Computed values

Ba<sub>2</sub>CaSb<sub>2</sub> (P-3m1), on the lattice of Ba2SrSb2 by HSE06+SOC → calculated band-gap energy 0.68 eV
bixbyite Ga<sub>2</sub>O<sub>3</sub> by MACE-MPA-0 (machine-learned potential) → V/N 10.3 Å3/atom; vs experiment: Ga2O3 (C2/m): volume 10.44 Å³/atom (273 K, diffraction)
NbW3S7Se (P3m1) by LDA (remark: doubtful: it includes the strain energy of another functional's geometry) → E<sub>f</sub> -1.08 eV/atom
BiCa<sub>2</sub>HfO<sub>6</sub> (R3), +2% uniaxial strain along [1-100] by r2SCAN → unit-cell parameter a 5.820 Å, lattice constant c 14.59 Å, calculated density 6.650 g cm⁻³, mean nearest-neighbour distance 2.144 Å, shortest bond length from Ca to its first coordination sphere 2.320 Å, maximum first-shell bond length around calcium 2.492 Å
Sb<sub>6</sub>SnTe<sub>10</sub> (R-3m) by rVV10 → V/N 34.1 Å3/atom
Ag<sub>5</sub>Ni<sub>3</sub>Pt (Imm2), spins ferromagnetic by vdW-DF-C09 → magnetization M 0.13 μ_B/atom
C<sub>2</sub>GeNb (P3m1), +2% biaxial strain in the (0001) plane, other dimensions held by PBEsol → DOS within ~0.4 eV of E<sub>F</sub> 0.332 states/eV per atom, strain energy 13.06 meV per atom, mean in-plane stress (negative in compression) 7.949 GPa
LT-GePtTi by WC → V/N 17.4 Å3/atom
La<sub>3</sub>Ni<sub>2</sub>O<sub>7</sub> (I4/mmm) by PBEsol (remark: doubtful) → E<sub>f</sub> -2.52 eV/atom
tetragonal BMo<sub>2</sub> (I4/mcm), -1.5% biaxial strain in the (100) plane by PBEsol (remark: doubtful: the k-mesh, or the interpolation on it, may be too coarse) → DOS within ~0.2 eV of E<sub>F</sub> 0.696 states/eV per atom
HfInPd<sub>2</sub> (P4/mmm) by PET-OMat-S (machine-learned potential) → single-crystal elastic constant C44 44.89 GPa, polycrystalline Poisson's ratio ν (Hill average) 0.400, polycrystalline P-wave velocity 3.816 km s⁻¹, shear sound speed (polycrystalline) 1.558 km s⁻¹, θ<sub>D</sub> from elastic constants 200.2 K; vs experiment: HfInPd2 (Heusler, Fm-3m): Debye temperature 243 K (ceramic, calorimetric, specific heat)
Ag4In (R-3m) by r2SCAN → E<sub>f</sub> 0.03 eV/atom